With DFT (PBE), we obtain for neutral antisite aluminum on the phosphorus sublattice (site 2 of 3) in Al4P3As (No. 160) (32-atom supercell, referenced to the pure elements) (remark: doubtful) an energy of formation of 3.95 eV. With DFT (LDA), we obtain for the (0001) surface of rhombohedral Sb (R-3m) (11.0 Å film) (remark: doubtful) a workfunction of 4.58 eV. Experiment gives Sb (R-3m) a work function of 4.7 eV. With DFT (PBE), we obtain for a (100)-oriented film of HfO2 (approx. thickness 10 Å, S instead of the outermost O) a calculated minimum direct band gap of 2.030 eV. With rev-vdW-DF2, we obtain for SnGeSb4Te2S6 (No. 8) a mixing enthalpy with respect to Cm SnGeSb4Te8 and Cm SnGeSb4S8 of -5.898 meV atom⁻¹. Calculations on Hf2ZrS3 (No. 155) with DFT (PBE) yield a mixing enthalpy with respect to P-6m2 HfS and P-6m2 ZrS of 0.731 meV atom⁻¹. Calculations on a (11-20) film of SrSi2 (about 10 Å thick, with Ca for the outermost Sr) with DFT (PBEsol) (remark: doubtful) yield a DOS near E_F (about ±0.2 eV) of 0.281 states/eV per atom. Calculations on the Fe2P-type Pd2Si (10-10) surface (slab thickness = 11.2 Å) with DFT (PBEsol) yield an avg. NN distance r_NN of 2.411 Å, a geometric slab thickness excluding atomic radii of 9.627 Å and a shortest nearest-neighbor distance of 2.352 Å. Calculations on Cd substituting for In (site 2 of 6) in In6As5Sb (P3m1) (16.7% Cd) with r²SCANh yield a calculated HOMO-LUMO energy gap ΔE_HL of 0.000 eV. With PET-OMat-S (machine-learned potential), we obtain for orthorhombic MgGeN2 (Pna21) a mean atomic volume of 12.1 Å3/atom. Calculations on Mn substituting for Fe in FeGa3 (P42/mnm) (12.5% Mn) with DFT (PBEsol) yield an a of 6.197 Å, a c of 6.517 Å, an average bond length at the dopant site (9 nearest neighbors) of 2.449 Å and a relative change in volume per atom of 0.399 %. Calculations on an isolated sheet of AlGa3N4 with DFT (r2SCAN) yield a highest zone-center phonon frequency of the computed cell of 870.2 cm^-1. With PET-OMat-S+D3(BJ) (machine-learned potential), we obtain for Cd8Zn3HgS2Se10 (No. 1) a K_0 of 53 GPa. Calculations on the Fe2CoNi (110) surface (No. 123) (slab thickness = 6.8 Å) with DFT (LDA) yield a net spin moment of 1.62 Bohr magnetons per atom. Calculations on a (10-10)-oriented film of GaSb (approx. thickness 8 Å, As instead of the outermost Sb) with PBE0@PBE yield an electron affinity χ of 3.83 eV. Calculations on L12 PdPt3 with DFT (PBE) yield a density ρ of 18.53 g/cm3, an avg. NN distance r_NN of 2.798 Å, an a of 3.957 Å, an average distance between Pd and its 12 nearest neighbours of 2.798 Å and an average distance between Pt and its 12 nearest neighbours of 2.798 Å. Calculations on the (001) surface of monoclinic GaAlO3 (C2/m) (5.6 Å film) with DFT (PBE) (remark: doubtful: it includes the strain energy of another functional's geometry) yield a surface energy of 0.92 J/m2. Calculations on ScAlO3 (No. 12) with SevenNet-0 (machine-learned potential) yield a mean atomic volume of 11.6 Å3/atom. As measured, ScAlO3 (Pnma) has a volume of 9.30 Å³/atom (283 K, diffraction). Calculations on a neutral arsenic self-interstitial in 2H-InAs (supercell size: 36 atoms, chemical potential limit: As-rich) with DFT (PBEsol) yield an energy of formation of 2.20 eV. Calculations on Al6C3N2 (No. 166) with DFT (PBE) yield an a of 3.277 Å and a c of 40.55 Å. As measured, it has a = 3.248, c = 40.03 Å (diffraction). With DFT (LDA), we obtain for Sc2GaBAl4N8 (I-4m2) a conduction-band effective mass of 0.82 m₀. With DFT (LDA), we obtain for an isolated sheet of Zn3Pb2SiCl18 an electron affinity χ of 6.49 eV. With DFT (PBE), we obtain for a germanium-on-aluminum substitution (next to 8 Al, 2 Nb and 2 Ta) in TaNbAl6 (No. 12) (2.78% Ge doping) a DOS near E_F (about ±0.4 eV) of 0.195 states/eV per atom. With AM05, we obtain for neutral antisite aluminum on the lithium sublattice in α-LiAlO2 (64-atom supercell, referenced to the pure elements) (remark: doubtful: it includes the strain energy of another functional's geometry) an energy of formation of 6.28 eV. With DFT (PBE), we obtain for a neutral Ga vacancy in zinc-blende GaP (F-43m) (32-atom cell, Ga-rich) (remark: doubtful: it includes the strain energy of another functional's geometry) an energy of formation of 4.11 eV.